Computed values

With hybrid DFT (HSE06), we obtain for Au8PdZn6 in #148 a calculated band gap of 0.0 eV.
Calculations on CdZnGe2O6 in C2/c with BLYP yield a calculated band gap of 1.8 eV.
With DFT-PBEsol, we obtain for AgCoRu2(11-20) in #156 (thickness t = 4.0 Å) a calculated band gap of 0.0 eV.
Calculations on Mg2SeTe(110) in #122 (thickness t = 4.4 Å) with DFT-PBEsol yield a calculated band gap of 2.9 eV.
Calculations on Al3Ir2PdZr3(10-10) in #189 (thickness t = 12.3 Å) with hybrid DFT (HSE06) yield a calculated band gap of 0.0 eV.
Calculations on NbRh2Zn in #139 with r²SCAN+D3(BJ)-ATM yield a calculated band gap of 0.0 eV.
Calculations on Cu2Ni3Ru(11-20) in #156 (thickness t = 7.6 Å) with DFT (r2SCAN) yield a calculated band gap of 0.0 eV.
With DFT (r2SCAN), we obtain for Hg2SeTe(100) in #115 (thickness t = 6.7 Å) a calculated band gap of 0.8 eV.
Calculations on Mg8Rh3Au in C2/m with DFT-PBEsol yield a calculated band gap of 0.0 eV.
Calculations on BrHK2O(100) in #11 (thickness t = 6.3 Å) with hybrid DFT (HSE06) yield a calculated band gap of 4.6 eV.
With HSE12s, we obtain for B35 FeGe(10-11) (thickness t = 7.7 Å) a calculated band gap of 0.0 eV. When bulk FeGe (hexagonal kagome (CoSn type), P6/mmm) is measured, the band gap is 0 eV (metallic, no gap).
With r²SCAN+D3(BJ), we obtain for AuBiO2 in #11 a calculated band gap of 1.2 eV.
With HSEsol, we obtain for the (110) surface of Y5Ag in P4/mmm (10.0 Å film) a calculated band gap of 0.0 eV.
With GW (G0W0@PBEsol), we obtain for the (010) surface of Ga2AlP3 in Cc (5.8 Å film) a calculated band gap of 1.7 eV.
With LDA+SOC, we obtain for the (001) surface of NpSe in Fm-3m (11.4 Å film) a calculated band gap of 0.0 eV.
With vdW-DF-C09, we obtain for Hg3SSe3Te2Zn3 in #8 (remark: doubtful: the gap is so narrow that the bands may be crossed or inverted) a calculated band gap of 0.0 eV.
Calculations on Ti4Ta4W3 in C2/m with DFT-PBEsol yield a calculated band gap of 0.0 eV.
With HSE03, we obtain for Rb2VF2Br4 in I4/mmm a calculated band gap of 2.2 eV.
Calculations on a (010) thin film of Al4AuBa2Pt (approximately 8 Å thick, indexed in the unit cell of the ordered structure) with hybrid DFT (HSE06) yield a calculated band gap of 0.0 eV.
With hybrid DFT (HSE06), we obtain for Cl2Rb in #2 a calculated band gap of 3.8 eV.
Calculations on Co2Cu4Al in Cm with hybrid DFT (HSE06) yield a calculated band gap of 0.0 eV.
With r²SCAN+SOC, we obtain for the (101) surface of SrCu4Sn2 in I4/mcm (14.0 Å film) a calculated band gap of 0.0 eV.
Calculations on Cu8Fe(001) in #139 (thickness t = 5.3 Å) with hybrid DFT (HSE06) (remark: not the ground state) yield a calculated band gap of 0.0 eV.
Calculations on CoSnTcTi in #216 with TASK yield a calculated band gap of 0.0 eV.